First-principles data

| compound | space group | system | method | remark | result | experimental value |
|---|---|---|---|---|---|---|
| gadolinium pyrogermanate | P4_12_12 | - | HSE06 | - | computed smallest direct gap 5.67 eV | - |
| Sc7As3S6 | P-31m | - | HSE06 | - | computed smallest direct gap 1.77 eV; computed band gap with SOC 0.30 eV | - |
| Ca3In2N3 | I4/mmm | (110) surface | r²SCAN | - | γ_surf 0.54 J/m² | - |
| 2H-tungsten disulfide | P6_3/mmc | (0001) slab | r²SCAN+D4 | - | valence band maximum below the vacuum level 5.51 eV | WS2 (R3m): ionisation energy = 5.74 eV (film, 1 layer) |
| Ni2Co2Fe | P4/mmm | - | r²SCAN | - | V/N 10.9 Å³/atom | - |
| Ti4K2Cs16O17 | P-1 | - | r²SCAN | - | bulk modulus B 24 GPa | - |
| Mo4Ta8AsSe23 | Cm | - | r²SCAN+rVV10 | the magnetic order is undecided | magnetization M 0.03 μ_B/atom | - |
| TaBa4N4 | C2/c | - | r²SCAN | the magnetic order is undecided | largest atomic magnetic moment 0.05 Bohr magnetons; magnetization 0.06 T | - |
| PdCs2Si5Se4S8 | I4/mcm | - | r²SCAN | - | formation energy -0.85 eV per atom | - |
| In2BaSiSe6 | I422 | - | HSE06+D3 | - | computed smallest direct gap 2.83 eV; computed band gap with SOC 2.66 eV; ρ 4.95 g/cc; formation energy with respect to competing phases 64 meV/atom | - |
| Li2Pt3Cu2 | Ibam | (120) surface | r²SCAN | - | work function 3.94 eV | - |
| delafossite AgAlO2 | R-3m | neutral O vacancy, O-rich | r²SCAN | - | E_form 5.01 eV | - |
| ZrSi2N4 | R-3m | - | r²SCAN | - | magnetization M 0.00 μ_B/atom | - |
| TlSbO3 | P-31c | (0001) slab | r²SCAN | - | γ_surf 0.04 J/m² | - |
| AlHg | P4/nmm | - | r²SCAN | - | magnetization M 0.00 μ_B/atom | - |
| AgPd6Ca | P4/mmm | B interstitial | BEEF-vdW | - | binding energy Eb of one inserted B atom 1.68 eV; lattice volume expansion due to a single boron interstitial 7.5 Å³; change in total magnetic moment of the cell on adding one B atom 0.00 Bohr magnetons | - |
| Sn2W5Ta6 | P4/mmm | - | r²SCAN | - | bulk modulus B 193 GPa | - |
| Zr2HfMg2Na | P-6m2 | - | r²SCAN+rVV10 | - | formation energy 0.08 eV per atom | - |
| SnSrTe2 | P4/mmm | (210) slab | r²SCAN | - | γ_surf 0.32 J/m² | - |
| HgK2Te | Fm-3m | neutral vacancy on the Te sublattice, Te-rich | r²SCAN+rVV10 | - | E_form 3.70 eV | - |
| TaCu2RbTe4 | Ama2 | (010) slab | r²SCAN+rVV10 | - | γ_surf 0.21 J/m² | - |
| ScYSrO4 | Pnma | - | HSE06 | - | computed energy gap 5.27 eV | - |
| pyrochlore thulium titanate | - | - | HSE06 | - | V/N 11.3 Å³/atom | - |
| Mn4Si3P | R3 | (10-11) slab, slab: large | RPBE | - | RPBE adsorption energy of H -0.12 eV; RPBE adsorption energy of N 0.20 eV; DFT-RPBE ΔΔE_ads(H − N) -0.33 eV | - |